{"formula": "CaF2-type Al₂Pt", "xc": "OFR2", "volume per atom [Å³ per atom]": 17, "experimental value": "volume = 17.20 Å³/atom (diffraction)"}
{"formula": "Ga₂PAs", "sg": "Pmn2₁", "xc": "PET-OMAD-S (machine-learned potential)", "volume per atom [Å³ per atom]": 21}
{"formula": "Ru-Pt-Ni-Al compound RuPtNiAl₃", "sg": "P4mm", "xc": "DFT (r2SCAN)", "volume per atom [Å³ per atom]": 13}
{"formula": "CdAg₂GeS₂Te₂", "sg": "C2", "xc": "DFT (r2SCAN)", "volume per atom [Å³ per atom]": 27}
{"formula": "Pd-Tl compound Pd₂Tl₃", "sg": "P3̄m1", "case": "-0.8% biaxial strain parallel to (101̄0)", "xc": "hybrid DFT (HSE06)", "volume per atom [Å³ per atom]": 22}
{"formula": "RbAuS₂ (rubidium gold sulfide)", "sg": "P4/mbm", "xc": "DFT (LDA)", "volume per atom [Å³ per atom]": 25}
{"formula": "Mg-Pt-In compound MgPtIn", "sg": "F4̄3m", "xc": "DFT (r2SCAN)", "volume per atom [Å³ per atom]": 21}
{"formula": "Li2LaRhO4", "sg": "P2/m", "xc": "DFT-PBEsol", "volume per atom [Å³ per atom]": 11}
{"formula": "Ti₂CO", "sg": "P4/mmm", "xc": "r2SCAN-L", "volume per atom [Å³ per atom]": 10}
{"formula": "Li₃SbS₄", "sg": "P4̄3m", "xc": "MACE-MPA-0 (machine-learned potential)", "volume per atom [Å³ per atom]": 22}
{"formula": "Sc4SnN2Se", "sg": "P-6m2", "xc": "DFT (LDA)", "volume per atom [Å³ per atom]": 15}
{"formula": "Co-Ir compound CoIr₅", "sg": "P4/mmm", "xc": "r2SCAN+rVV10", "volume per atom [Å³ per atom]": 14}